Simulation summary

| Formula | Space group | System | Method | Remark | Result | experiment |
|---|---|---|---|---|---|---|
| Rb₂KNb₃O₉ | P3m1, no. 156 | under an applied pressure of 3 GPa | DFT-PBEsol | - | median energy of optical excitations 5.413 eV | - |
| scheelite-type ScVO4 | I41/a | +0.5% biaxial strain in the (001) plane | DFT-PBEsol | - | E_strain 0.485 meV/atom; avg. in-plane stress (+ = tension) 1.672 GPa | - |
| Cd3Hg2Zn3S8 | P3m1 | -1.5% uniaxial strain along [0001], other dimensions held | DFT-r2SCAN | - | average distance from each atom to its closest neighbor 2.422 Å; smallest first-neighbour distance of zinc 2.306 Å; first-shell Zn bond distance (max.) 2.414 Å | - |
| YCoMn | Pmma | - | DFT-PBEsol | - | mean density of states in a window of roughly ±0.2 eV centred on E_F 1.152 states/eV per atom; modulus of rigidity (Hill average) 47.76 GPa; polycrystalline Young's modulus (Hill) 127.5 GPa; Hill-averaged Poisson ratio 0.335; polycrystalline P-wave velocity 5.368 km/s; polycrystalline transverse sound velocity 2.676 km/s | - |
| ZrNAt | Pmmn | - | rev-vdW-DF2 | - | electron effective mass m* 0.38 m_0 | - |
| Co4N | Pm-3m | - | DFT-PBEsol | - | E_f 0.01 eV per atom | - |
| Mo₄GaPbC₂ | P6̄m2, no. 187 | - | DFT-r2SCAN | - | volume per atom 14.4 Å³ per atom | - |
| TiTa4Fe5 | P4/mmm | +2.4% biaxial strain in the (001) plane | EAM (force field) | - | volume per atom 14.1 Å³ per atom | - |
| Ag2LiSbTe4 | I-42m | - | WC | - | volume per atom 32.4 Å³ per atom | - |
| Nb₆FeSb₂ | P6̄2m, no. 189 | constrained to the Zr₆FeSb₂ lattice | MACE-MPA-0 (machine-learned potential) | - | elastic tensor component C44 40.50 GPa; Hill-averaged Poisson ratio 0.357; polycrystalline P-wave velocity 3.461 km/s; polycrystalline transverse sound velocity 1.630 km/s; Debye temperature from elastic wave velocities 197.2 K | - |
| SiC₂N₄ | Pn3̄m, no. 224 | (111)-plane biaxial strain: +1.2% | TASK | - | median energy of optical excitations 7.651 eV | - |
| Sc₄CSeS₂ | Cmmm, no. 65 | - | BLYP | - | computed energy band gap 0.00 eV | - |
| Ta₃Ni₄ | I4/mmm, no. 139 | - | TPSS | - | mean density of states in a window of roughly ±0.2 eV centred on E_F 0.511 states/eV per atom | - |
| Mn₂AgSnSe₄ | I4̄2m, no. 121 | - | PBEsol+DMFT | - | computed energy band gap 0.00 eV | - |
| C₁₆H₄Cl₄N₄ | P1̄, no. 2 | (010)-plane biaxial strain: +1% | HSE06+D3(BJ) | - | computed energy band gap 2.25 eV | - |
| MgAg₂ZrSe₄ | I4̄, no. 82 | - | HSE12s | - | electron effective mass m* 0.78 m_0 | - |
| GdPd2Si2 | I4/mmm | -4.5% uniaxial strain along [001], other dimensions held | HSE03 | - | magnetic moment per atom 1.41 μB/atom | - |
| In2NAs | P3m1 | - | SevenNet-l3i5 (machine-learned potential) | - | volume per atom 22.5 Å³ per atom | - |
| C₄H₆ | C2/m, no. 12 | - | rVV10 | - | volume per atom 8.8 Å³ per atom | - |
| Ag₂TaNbO₆ | R3, no. 146 | - | DFT (LDA) | doubtful: it includes the strain energy of another functional's geometry | E_f -2.19 eV per atom | - |
| SiP₂O₆F₂ | P3̄, no. 147 | (0001)-plane biaxial strain: -1.5% | PBE0 | - | computed energy band gap 9.41 eV | - |
| ZrMnGe | I4/mmm, no. 139 | +1.5% [001] uniaxial strain | DFT (LDA) | - | mean density of states in a window of roughly ±0.2 eV centred on E_F 0.848 states/eV per atom; spin polarization ratio near the Fermi energy 36.16 %; largest local magnetic moment (spin contribution) 1.373 μB | - |
| CuZnScO₃ | P3m1, no. 156 | - | optB88-vdW | doubtful: the gap is so narrow that the bands may be inverted | electron effective mass m* 0.26 m_0 | - |
| SbSe | Imm2, no. 44 | (010)-plane biaxial strain: -4.5% | r2SCAN+D3(BJ) | - | volume per atom 26.9 Å³ per atom | - |
| Sr₂MgH₆ | P3̄m1, no. 164 | +2% strain along [112̄0], no Poisson relaxation | DFT-PBEsol | doubtful | electron effective mass m* 0.40 m_0 | - |
| SnPtSSe₃ | Pm, no. 6 | - | rVV10 | - | lowest optical-branch frequency at the BZ center (negative for an imaginary mode) 82.59 cm⁻¹ | - |
| In₃ScO₆ | R3̄, no. 148 | constrained to the Y₃ScO₆ lattice | DFT-HSE06 | - | computed energy band gap 2.80 eV | - |
| BaSrScFeO6 | F-43m | on the lattice of BaSrLaFeO6 | DFT-HSE06 | - | computed energy band gap 0.86 eV | - |
| InLiO₂ | P6₃/mmc, no. 194 | - | DFT-HSE06 | - | computed energy band gap 3.35 eV | InLiO2 (tetragonal, I41/amd): band gap = 4.0 eV (powder, UV-vis diffuse reflectance) |
| Y₂Co₄Si₃P | P4mm, no. 99 | -2% [110] uniaxial strain | PET-OMat-S (machine-learned potential) | - | E_strain 4.234 meV/atom; tension-positive uniaxial stress -4.907 GPa | - |
| KCuPS₄ | I4̄, no. 82 | - | PET-OMat-S (machine-learned potential) | - | elastic tensor component C11 55.68 GPa; elastic tensor component C12 22.77 GPa; elastic tensor component C13 20.86 GPa; elastic tensor component C33 18.69 GPa; elastic tensor component C44 -0.75 GPa | - |
| VNi₇ | P6̄m2, no. 187 | - | MACE-MPA-0 (machine-learned potential) | - | volume per atom 11.1 Å³ per atom | - |